DFT results

ScHCl (R-3m, rhombohedral) was studied in r²SCAN+rVV10, where its photon-energy span of the hyperbolic band equals 0.17 eV, its chroma C* equals 15, its CIE L* equals 63, its a* equals 9, its CIELAB yellow-blue coordinate b* equals -12 and its solar absorptance of a flat surface equals 67 %.
RbAu (Pm-3m) was studied in PBE, where its mean atomic volume equals 36.9 Å³ per atom. In experiments on it, the volume is 34.41 Å³/atom (293 K, diffraction).
Within r²SCAN, of the electrons alone, at long wavelengths, LiBH4 (Cc) is found to have a refraction index of 1.583 and a linear birefringence of 0.020.
Within anisotropic Eliashberg theory in r²SCAN, Tc2ZnSi2 (technetium zinc silicide) (I4/mmm, tetragonal) is found to have a Tc (anisotropic Eliashberg, r2SCAN) of 1.4 K.
Ni3CdInS2 (nickel cadmium indium sulfide) (R-3m, rhombohedral) was studied in phonons alone in PBEsol, at 300 K, where its 300 K mean free path of conduction electrons equals 9.9 nm.
Within DD-r²SCANH with spin-orbit coupling, LiSrP (lithium strontium phosphide) (P63/mmc, hexagonal) is found to have an offset of the lowest direct gap above the band gap computed with DD-r²SCANH of 0.14 eV.
NaAgTe (sodium silver telluride) (Pnma, orthorhombic) was studied in r²SCAN+rVV10, where its mean atomic volume equals 24.7 Å³ per atom.
Within r²SCAN+rVV10, RhTeCl (C2/m, monoclinic) (remark: without LO-TO splitting) is found to have a highest Γ-point phonon frequency of 249 1/cm. In experiments on RhTeCl (C2/m), the highest zone-centre phonon is 252 cm⁻¹ (powder, film, 295 K, far-infrared transmission).
the Ca-Mg-Cd compound CaMgCd (Amm2, orthorhombic) was studied in r²SCAN, for the best-conducting or the mean polarisation, where its energy of the first plasmon for the polarisation of highest conductivity or averaged over polarisations equals 10.29 eV.
Within PBEsol, the Ca-Lu-Pd compound CaLu3Pd4 (Im-3m, cubic) (wavelength: 633, thickness: 10) is found to have a ⟨σ_abs⟩/V over the 700–1350 nm band for a small sphere in H₂O of 5.2 μm² per μm³ and an average interband ε2 from 800 to 2500 nm of 14.9.
Within r²SCAN, LiBaPO4 (P31c, trigonal) is found to have a high-frequency dielectric constant of 2.69, a wavenumber of the lowest optical phonon at the Γ point of 48 1/cm and a highest phonon frequency at Γ with the non-analytical term correction of 1112 1/cm.
CaLaNiN (calcium lanthanum nickel nitride) (Cmcm, orthorhombic) was studied in r²SCAN, where its mean atomic volume equals 19.7 Å³ per atom.
AsPTe2I2 (P3m1, trigonal) was studied in HSE06, where its calculated direct gap Eg^dir equals 1.34 eV.
Within r²SCAN+rVV10, La2Si3B (Imm2, orthorhombic) is found to have a theoretical density of 5.31 g/cm³, a cohesive energy Ec of 5.48 eV per atom and an electronic DOS g(EF) of 0.378 per eV per atom.
Within r²SCAN+rVV10, Hg4TaCl6 (mercury tantalum chloride) (C2/m, monoclinic) is found to have a spectral width of the transparent region above the lowest plasmon frequency of 0.00 eV, a photon-energy span of the hyperbolic band of 2.08 eV, a chroma C* of 39, a CIE L* of 73, an a* of 1 and a CIELAB yellow-blue coordinate b* of 39.
NiGeS (Pca21, orthorhombic) was studied in r²SCAN, where its calculated band gap equals 0.19 eV.
Sc2H3Cl2 (R-3m, rhombohedral) was studied in r²SCAN+rVV10, where its theoretical density equals 2.98 g/cm³, its decomposition energy ΔEd (compound minus competing phases) equals 104 meV atom⁻¹, its cohesive energy Ec equals 3.90 eV per atom and its electronic DOS g(EF) equals 0.43 per eV per atom.
Within HSE06, Cs2PdAt6 (I4/mmm, tetragonal) is found to have a calculated band gap of 0.57 eV.
NaCl3 (R-3m) was studied in r²SCAN, where its net magnetization equals 0.00 Bohr magnetons per atom.
KLi2As (potassium lithium arsenide) (Fm-3m, cubic) (gap: HSE06, wavelength: 589, thickness: 500) was studied in PBE with independent particles and HSE06's gap, at 589 nm, where its refractive index at a wavelength of 589 nm equals 3.06 and its refractive-index anisotropy at 589 nm equals 0.000.
Within r²SCAN, Ta2O5 (tantalum oxide) (C2/c, monoclinic) (remark: without LO-TO splitting) is found to have a highest Γ-point phonon frequency of 997 1/cm.
FeGe2 (iron germanide) (I4/mcm, tetragonal) was studied in r²SCAN, where its net magnetization equals 0.00 Bohr magnetons per atom.
Within PBEsol, the Pd-Zn-Al compound Pd4ZnAl3 (R-3m, rhombohedral) is found to have a net magnetization of 0.00 Bohr magnetons per atom.
Within r²SCAN, for the best-conducting or the mean polarisation, Li2CuGe (lithium copper germanide) (Fm-3m, cubic) (remark: above a zero of ε1 at 2.26 eV that is too damped to count) is found to have an energy of the first plasmon for the polarisation of highest conductivity or averaged over polarisations of 13.91 eV.